Calculations on D019 WCo3 (space group P63/mmc) with r2SCAN yield a shear modulus of 133 GPa and an E of 340 GPa.

Calculations on the (10$\bar{1}$4) surface of Mn-Co-Ga compound Mn$_4$Co$_5$Ga (space group R$\bar{3}$m) with r2SCAN yield a WF of 4.07 eV.

Calculations on the (0001) surface of barium vanadium oxide Ba$_8$V$_7$O$_{22}$ (space group R$\bar{3}$m) with r2SCAN yield an IP of 1.10 eV.

With r2SCAN, we obtain for Ba$_4$P$_2$O (space group Cmce) a total magnetic moment per atom of 0.00 μ_B/atom.

Calculations on the yttrium hafnium oxide Y$_2$HfO$_5$ (space group Cmcm) with HSE06 yield a calculated E$_{gap}$ of 5.79 eV.

Calculations on the Dy-Ni-Zn compound DyNiZn (space group P$\bar{6}$2m) with r2SCAN yield an enthalpy of formation of -0.46 eV per atom.

Calculations on the manganese boride Mn$_2$B$_3$ (space group Cmcm) with r2SCAN+DMFT at 600 K with a fixed double counting, paramagnetic yield a calculated paramagnetic-phase band gap from dynamical mean-field theory of 0.0 eV, a maximum root-mean-square z component of the instantaneous local moment in DMFT of 2.30 Bohr magnetons and a max. long-lived local moment m$_z$ (DMFT, PM phase) of 1.39 Bohr magnetons.

With HSE06, we obtain for Ga4GeO7 (space group Pmn21) a calculated smallest direct gap of 4.37 eV and a calculated band gap with SOC of 4.12 eV.

With r2SCAN+D4, we obtain for ZrAsTe (space group Immm) a volume of 23.9 Å3/atom.

Calculations on the (100) surface of Mn-Fe compound Mn$_{13}$Fe$_3$ (space group Amm2) with r2SCAN yield an E$_{surf}$ of 1.73 J m-2.

With the RPA on the bulk modulus (on r2SCAN's orbitals), we obtain for Sc$_4$AsTe$_3$ (space group I4/mmm) a RPA bulk modulus of 68.8 GPa.

With r2SCAN, we obtain for the lanthanum nickel germanide LaNiGe$_3$ (space group I4mm) a volume of 18.8 Å3/atom.

With AFQMC on cohesion (with the RPA's size correction), we obtain for Cs$_2$KSbBr$_6$ (space group Fm$\bar{3}$m) an AFQMC cohesive energy of 2.884 eV per atom and a relative correlation contribution to the cohesive energy of 37 %.

With AFQMC on cohesion (with the RPA's size correction), we obtain for Ga$_3$SiCN$_3$ (space group Pm) an AFQMC cohesive energy of 5.093 eV per atom and a relative correlation contribution to the cohesive energy of 41 %.

With r2SCAN, we obtain for the barium titanium oxide Ba$_3$Ti$_3$O$_8$ (space group C2/m) an enthalpy of formation of -3.24 eV per atom.

With r2SCAN+rVV10, we obtain for Ag$_3$TeS (space group P$\bar{1}$) a shear modulus of 10 GPa and an E of 27 GPa.

Calculations on the bismuth nickel oxide BiNiO$_3$ (space group P2$_1$/c) with r2SCAN yield an enthalpy of formation of -1.14 eV per atom.

With the RPA on the bulk modulus (on r2SCAN's orbitals), we obtain for Ti3GaC (space group Pm-3m) a RPA bulk modulus of 158 GPa.

With GLLB-SC, we obtain for Os2Ge3 (space group P-4c2) a calculated offset of the lowest direct bandgap above the fundamental bandgap with the GLLB-SC functional of 0.00 eV.

With r2SCAN+rVV10, we obtain for La$_3$SiI$_3$ (space group I4$_1$32) an enthalpy of formation of -1.46 eV per atom.

With r2SCAN, we obtain for TiPd2 (space group I4/mmm) an enthalpy of formation of -0.65 eV per atom.

Calculations on the Ti-V compound TiV$_2$ (space group P$\bar{3}$m1) with r2SCAN yield a total magnetic moment per atom of 0.00 μ_B/atom.

With r2SCAN, we obtain for the barium molybdenum sulfide BaMo$_6$S$_8$ (space group R$\bar{3}$) a volume of 20.1 Å3/atom. When BaMo6S8 (R-3) is measured, the volume is 19.54 Å³/atom (177 K, diffraction).

With r2SCAN, we obtain for cubic Laves phase ScIr$_2$ a shear modulus of 107 GPa and an E of 279 GPa.

Calculations on BeGeN$_2$ (space group Pna2$_1$) with r2SCAN yield an enthalpy of formation of -0.76 eV per atom.

Calculations on the Mn-Co-Ru compound Mn$_6$CoRu (space group C2/m) with r2SCAN yield a mass density of 7.61 g/cm³, a ΔE vs. competing phases of 31 meV per atom, a cohesive energy of the solid of 3.93 eV per atom and a Fermi-level density of states of 0.41 per eV per atom.

With HSE06, we obtain for SrZnSnSe4 (space group Ama2) a calculated smallest direct gap of 2.70 eV.

Calculations on BaMn2Ru4O11 (space group C2/c) with r2SCAN yield a bulk modulus of 177 GPa.

With r2SCAN, we obtain for the (001) surface of Ti-V compound TiV$_5$ (space group P$\bar{1}$) an E$_{surf}$ of 2.42 J m-2.

With r2SCAN, we obtain for the (100) surface of Y-Ni-Zn compound Y$_3$Ni$_2$Zn$_9$ (space group Immm) (spin polarisation off) a WF of 4.09 eV.

With diffusion Monte Carlo on cohesion (with LDA's fixed nodes), we obtain for SbHPOBr$_3$F$_6$ (space group Pnma) a DMC atomization energy per atom of 3.36 eV per atom.

Calculations on the Re-Tc compound ReTc$_3$ (space group P6$_3$/mmc) with r2SCAN yield a mass density of 13.91 g/cm³, a ΔE vs. competing phases of 11 meV per atom, a cohesive energy of the solid of 6.53 eV per atom and a Fermi-level density of states of 0.90 per eV per atom.